DFT results

Formula	Symmetry	Case	Functional	Remark	Bulk modulus [GPa]	measured
rock-salt YAs	-	-	PBEsol	-	83	-
HfTiGe2Si2	F222	-	r2SCAN	-	132	-
MgLi2O2	P-3m1	-	PBE+D4	-	111	-
ordered Hf0.5Ti0.5C	I41/amd	-	r2SCAN	-	249	-
VTaC2	P-6m2	-	PBEsol	-	259	-
CsCl-type HfRu	-	-	PBEsol	-	216	-
ScRh3	Pm-3m	-	PET-OMAD-S (machine-learned potential)	-	190	-
ordered Ba0.25Sr0.75O	Pm-3m	-	PBEsol	-	88	-
HfTaNb2N4	P4mm	-	PBEsol	-	321	-
Ga3BAs4	P-43m	-	PBEsol	-	81	-
HfSiC2	P-4m2	-	PBEsol	-	175	-
zinc-blende BP	F-43m	+2.4% uniaxial strain along [111]	PBEsol	-	157	unstrained BP (F-43m): bulk modulus = 173 GPa
rock-salt MgSe	Fm-3m	-	PBEsol	-	65	bulk modulus = 62.8 GPa (powder, energy-dispersive X-ray diffraction under pressure)
Na	C2/m	-	PET-OMAD-S (machine-learned potential)	doubtful	8	Na (Im-3m): bulk modulus = 7 GPa
TiAl2B6	R-3m	-	PET-OMAD-S (machine-learned potential)	-	219	-
cooperite (PtS)	-	-	PBEsol	-	150	-